Calculated properties

zinc tin nitride (space group No. 160) was studied in PBEsol+D3(BJ), where its calculated energy gap equals 0.0 eV.
TlGaBi2 (space group No. 123) (+1% biaxial strain in the (001) plane) was studied in PBEsol (remark: doubtful), where its N(E) within ~0.2 eV of E_F equals 0.437 states/eV per atom, its ⟨v_F⟩ equals 6.359 10⁵ m/s and its strain energy equals 0.754 meV atom⁻¹.
hexagonal molybdenum ditelluride was studied in LDA, where its harmonic average of the effective mass of holes over crystal directions equals 1.308 m0.
Within PBE+SOC, NiAs-type SnCu (space group P63/mmc) (+2.25% uniaxial strain along [0001]) is found to have a N(E) within ~0.2 eV of E_F of 0.341 states/eV per atom and a ⟨v_F⟩ of 10.62 10⁵ m/s.
Within PBEsol, ordered PtPdGe0.5Si1.5 (space group No. 6) (at 5 GPa) is found to have a N(E) within ~0.2 eV of E_F of 0.237 states/eV per atom.
Mn2FeCoNi12 (space group No. 47) was studied in LDA, where its calculated energy gap equals 0.0 eV.
Sc2Ga2AlN5 (space group R3m) was studied in LDA, where its harmonic average of the effective mass of holes over crystal directions equals 0.671 m0.
Within PBE, Ba3Ti2SnO9 (space group No. 65) (-2% biaxial strain in the (001) plane) is found to have an atomic volume of 13 Å³/atom.
Measurements on Tl3AsS3 (R3m) find a volume of 26.41 Å³/atom (diffraction). Within PBEsol, Tl3AsS3 (space group No. 160) is found to have an atomic volume of 26 Å³/atom.
Within LDA (VWN), MnFePt2 (space group No. 119) is found to have a net magnetization of 0.1 μ_B/atom.
Hf3V2Se10 (space group No. 164) (-1.5% biaxial strain in the (0001) plane) was studied in PBE+D3(BJ) (remark: doubtful), where its net magnetization equals 0.1 μ_B/atom.
Within MACE-MPA-0 (machine-learned potential), Ru5Pt3 (space group No. 187) (+1.6% biaxial strain in the (0001) plane) is found to have a strain energy of 13.54 meV atom⁻¹ and an avg. in-plane stress (+ = tension) of 8.912 GPa.
L21 LaAg2In (+3% biaxial strain in the (110) plane, other dimensions held) was studied in LDA, where its calculated energy gap equals 0.0 eV.
Within PBE, Mn4Pd7Ge6 (space group No. 229) is found to have a net magnetization of 1.0 μ_B/atom.
beta-sodium bisulfate was studied in r2SCAN, where its conduction-band effective mass equals 0.55 m0.
Within PBEsol, AgFeF4 (space group Cmmm) (-1.5% uniaxial strain along [100]) is found to have a maximum local spin moment of 3.956 μB, a strain energy of 1.190 meV atom⁻¹ and a uniaxial stress σ (positive in tension) of -1.647 GPa.
Within PBE, a nanosheet of CoCrCl6 is found to have an IP of 6.3 eV.
ordered ZrSe0.5Te1.5 (space group No. 187) (P3m1 order with 15% unlike pairs) was studied in LDA (remark: doubtful: it includes the strain energy of another functional's geometry), where its ΔE_f equals -0.9 eV atom⁻¹.
HfCoNiSi2 (space group No. 119) was studied in PBE, where its net magnetization equals 0.2 μ_B/atom.
ordered Hg0.2Cd0.8S0.6Se0.4 (space group No. 160) was studied in PBEsol, where its atomic volume equals 26 Å³/atom.
Within LDA, TeMoS6 (space group P4/mmm) (at 4 GPa) (remark: doubtful) is found to have a N(E) within ~0.2 eV of E_F of 0.653 states/eV per atom.
Within PET-OMat-S (machine-learned potential), In5Sb3Bi2 (space group No. 160) is found to have an elastic stiffness c44 of 11.28 GPa.
ZrMn2 (space group No. 227) was studied in SCAN, where its calculated energy gap equals 0.0 eV.
Within PBE, SnGeTe2 (space group P4mm) is found to have a calculated energy gap of 0.0 eV.